Calculated properties

compound  space group  case  theory  calculated minimum direct band gap [eV]  measured
Bi3O4Cl  No. 15  on the r2SCAN structure  HSE06  3.63  -
barium gallium selenide (Ba2GaSe4)  No. 14  -  r2SCAN-L  1.19  band gap = 1.63 eV (UV/vis/NIR diffuse reflectance)
KI  Fm-3m  -  r2SCAN+rVV10, corrected for spin-orbit coupling  4.26  band gap = 6.17 eV
NaCl-type CsF  -  -  r2SCAN-L  5.80  -
Na3Li(SO4)2·6H2O  R3c  -  vdW-DF-cx  5.41  -
buetschliite (K2Ca(CO3)2)  -  -  RPBE  4.24  -
Sc3CrO6  R-3  -  revTPSS  2.26  -
barium lanthanum indium sulfide (BaLa2In2S7)  No. 55  on the r2SCAN structure  DD-RSH-CAM with spin-orbit coupling  2.56  -